DFT results

ordered Sr₀.₅Ca₀.₅ScPO (#6)
functional: WC
volume: 22.1 Å³ per atom

MgMoSe₄ (#13)
functional: PET-OMat-S (machine-learned potential)
volume: 23.9 Å³ per atom

NbOsSb (#216)
functional: DFT-LDA
volume: 19.2 Å³ per atom

HfMo₃C₄ (#65)
functional: PET-OMat-S (machine-learned potential)
volume: 10.9 Å³ per atom

LiCuAl₂SeTe₃ (#1)
functional: CAM-B3LYP
volume: 27.2 Å³ per atom

HfCuZn₂ (#216)
functional: HSE12
volume: 15.3 Å³ per atom

SrPdF₆ (#225)
functional: HSE06 hybrid DFT
volume: 19.9 Å³ per atom

Ga₄CO₄ (#36)
functional: vdW-DF2
volume: 14.8 Å³ per atom

Cr2Mn3Al (P4/mmm), +3% biaxial strain in the (001) plane
functional: HSE06 hybrid DFT
volume: 11.6 Å³ per atom

rock-salt YN (#225), ε_[001] = +3%, uniaxial
functional: optB88-vdW
volume: 14.9 Å³ per atom
measured: unstrained YN (Fm-3m): volume = 14.50 Å³/atom (diffraction)

CrCo₅ (#189)
functional: r2SCAN meta-GGA
remark: doubtful
volume: 11.0 Å³ per atom

TaRu₃ (#194)
functional: HSE06 hybrid DFT
volume: 14.3 Å³ per atom

EuAg₅ (#216)
functional: DFT (PBEsol)
volume: 19.5 Å³ per atom
measured: EuAg5 (P6/mmm): volume = 21.17 Å³/atom (diffraction)

SrTiPt₂Ga (#119), (001) biaxial strain, ε = -1%
functional: PET-OMAD-S (machine-learned potential)
volume: 19.6 Å³ per atom

HfNbGaC (#164)
functional: HISS
volume: 15.1 Å³ per atom

Ba₂HgO₂Br₂ (#12)
functional: SevenNet-0 (machine-learned potential)
volume: 27.9 Å³ per atom

ordered Cd₀.₂Zn₀.₈Se₀.₈Te₀.₂ (#160), at 1.5 GPa
functional: DFT (PBEsol)
volume: 23.9 Å³ per atom

Ga2Al2As3Sb (C2)
functional: r2SCAN meta-GGA
volume: 24.3 Å³ per atom

A15 Mo3Sn (Pm-3n), -2% biaxial strain in the (001) plane
functional: HSE06 hybrid DFT
volume: 15.8 Å³ per atom

Sr₂TiSnO₆ (#87)
functional: rigid-ion Morse (force field)
remark: doubtful
volume: 12.7 Å³ per atom

CdCN₂ (#166), (11-20) biaxial strain, ε = +0.8%
functional: DFT (PBEsol)
volume: 13.1 Å³ per atom
measured: unstrained CdCN2 (R-3m): volume = 13.10 Å³/atom (diffraction)

YCu3Sb2 (P-3m1)
functional: DFT (PBEsol)
volume: 18.4 Å³ per atom

Co₃Ni (#221)
functional: r2SCAN meta-GGA
volume: 10.7 Å³ per atom

BaNi₂As₂ (#164)
functional: r2SCAN+SOC
volume: 20.5 Å³ per atom